Formula, Space group, Functional, Result, lab value
MgIn₂S₄, #74, HSE06+D3, unit cell dimension a 7.559 angstrom; unit-cell parameter b 7.475 angstrom; unit-cell edge length c 10.578 angstrom, -
PrNi5, P6/mmm, revPBE+D3, unit cell dimension a 4.907 angstrom; unit-cell edge length c 3.921 angstrom, a = 4.957 Å
wurtzite-stannite Cu₂MgSiS₄, -, LAK, unit cell dimension a 7.590 angstrom; unit-cell parameter b 6.521 angstrom; unit-cell edge length c 6.244 angstrom, "a = 7.563, b = 6.448, c = 6.179 Å (single crystal, single-crystal X-ray diffraction, on the paper's own axes)"
Zr5Ge3, P63/mcm, PBE0, unit cell dimension a 8.064 angstrom; unit-cell edge length c 5.575 angstrom, "a = 7.99, c = 5.59 Å (D8_8)"
δ′-LiAl3, Pm-3m, r²SCANh, unit cell dimension a 4.000 angstrom, "a = 4.01 Å (δ' (L1_2), precipitate in Al-Li alloys)"
LaCu₂, #191, rev-vdW-DF2, unit cell dimension a 4.315 angstrom; unit-cell edge length c 3.812 angstrom, "a = 4.346, c = 3.82 Å (300 K, powder X-ray diffraction)"
hcp Dy, #194, PBE+D3, unit cell dimension a 3.551 angstrom; unit-cell edge length c 5.549 angstrom, "a = 3.59, c = 5.65 Å (hexagonal)"
Tl₃PS₄, #62, rev-vdW-DF2, unit cell dimension a 8.814 angstrom; unit-cell parameter b 10.830 angstrom; unit-cell edge length c 9.049 angstrom, "a = 8.733, b = 10.849, c = 8.959 Å (diffraction, on the paper's own axes)"
matlockite-type BaClF, #129, r²SCAN+D4, unit cell dimension a 4.391 angstrom; unit-cell edge length c 7.221 angstrom, "a = 4.39, c = 7.23 Å (E0_1 type)"
Os, #194, SCAN, unit cell dimension a 2.717 angstrom; unit-cell edge length c 4.279 angstrom, "a = 2.734, c = 4.32 Å (powder X-ray diffraction)"
cubic Laves phase ZrMo₂, -, SCAN, unit cell dimension a 7.575 angstrom, a = 7.6 Å (C15)
Na2CdGe2S6, Cc, revPBE+D3, unit cell dimension a 7.143 angstrom; unit-cell parameter b 12.562 angstrom; unit-cell edge length c 11.434 angstrom; lattice parameter β 98.57 degrees, -
GaNb4S8, F-43m, vdW-DF-cx, unit cell dimension a 9.943 angstrom, a = 10.02 Å (X-ray diffraction)
LaB₆, #221, r2SCAN meta-GGA, unit cell dimension a 4.156 angstrom, "a = 4.156 Å (cubic hexaboride, 300 K, neutron powder diffraction)"
Pd₂ZrGa, #225, OFR2, unit cell dimension a 6.384 angstrom, "a = 6.375 Å (polycrystal, powder XRD)"
barite (BaSO₄), -, r2SCAN meta-GGA, unit cell dimension a 8.931 angstrom; unit-cell parameter b 5.474 angstrom; unit-cell edge length c 7.195 angstrom, "a = 8.88 Å (oP24, on the paper's own axes)"